Crystal & Space group & Case & expt. & Theory & Remark & Volume [Å^3/atom] \\
\hline
delafossite palladium cobaltate & - & - & - & AM05 & - & 10.1 \\
B4 Mn3 & Immm & - & volume = 8.24 Å³/atom (diffraction) & r²SCAN+rVV10 & - & 8.1 \\
InLa2 & I4/mmm & - & - & DFT (LDA) & - & 28.2 \\
Ni1 Rh2 Sb1 & I4/mmm & - & - & SevenNet-l3i5 (machine-learned potential) & - & 14.9 \\
Hf2Zr2Se7Te & Pm & - & - & r²SCAN+D3(BJ) & - & 26.2 \\
H2 Mg2 O3 & P-3m1 & - & - & vdW-DF-cx & - & 8.7 \\
cubic antiperovskite Sr3GeO & - & - & Sr3GeO (Pnma): volume = 25.73 Å³/atom (diffraction) & BEEF-vdW & - & 26.6 \\
Al1 Co2 Ge2 & P-3m1 & - & - & DFT (LDA) & - & 12.8 \\
Cl4 Fr2 Sn1 & I4/mmm & - & - & DFT-PBEsol & - & 37.6 \\
As1 Ba2 N1 Sr1 & P4/mmm & - & - & DFT-PBEsol & - & 29.0 \\
Y3BiO4Se2 & Amm2 & - & - & DFT-HSE06 & - & 17.7 \\
ordered Sc0.8In0.2N & I4/m & - & - & DFT-HSE06 & - & 11.5 \\
NaAuF6 & R-3m & at 1.5 GPa & - & DFT (LDA) & - & 11.8 \\
Bi1 S2 Sb3 Te4 & R3m & - & - & HSE06+D3(BJ) & - & 28.0 \\
Na5InO4 & C2/m & - & - & MACE-MPA-0 (machine-learned potential) & - & 16.2 \\
FeCoGa2 & C2/m & - & - & DFT-HSE06 & doubtful: it relaxed to a cell whose proportions differ from the given one's by over 8% & 13.0 \\
As1 Be1 Li1 & P4/nmm & - & volume = 14.57 Å³/atom (diffraction) & MS-B86bl & - & 14.7 \\
Ca1 La1 S2 & P4/mmm & - & - & DFT-PBEsol & - & 23.6 \\
Al3 In2 N2 Sb3 & R3m & - & - & PET-OMat-S (machine-learned potential) & - & 23.4 \\
Ag3 Mg4 Sc1 & Im-3m & - & - & r²SCAN-L & - & 19.5 \\
Cu1 Sr1 & R-3m & -2% uniaxial strain along [0001] & - & r²SCAN+SOC & - & 30.7 \\
Au1 Bi1 In2 Sn1 & P3m1 & - & - & rVV10 & - & 29.3 \\
ordered Sn0.5Ge0.25Si0.25 & C2 & - & - & MS0 & - & 27.5 \\
Ba1 Mg1 P2 Sr1 & Cm & - & - & PET-MAD-S 1.6+D3(BJ) (machine-learned potential) & - & 28.3 \\